Calculated properties

At the HSEsol level, hexagonal Laves phase HfAl2 shows an atomic volume of 17 A^3/atom. According to GGA-PBE, Ba2BiInSe5 (space group Cmc21) has an atomic volume of 32 A^3/atom. When it is measured, the volume is 30.29 Å³/atom (293 K, diffraction). According to GGA-PBE, braunite (Mn7SiO12) has an atomic volume of 11 A^3/atom. Measurements on it find a volume of 10.38 Å³/atom (diffraction). According to r2SCANh, rock-salt GdAs has an atomic volume of 26 A^3/atom. In the lab, GdAs (Fm-3m) shows a volume of 25.08 Å³/atom (diffraction).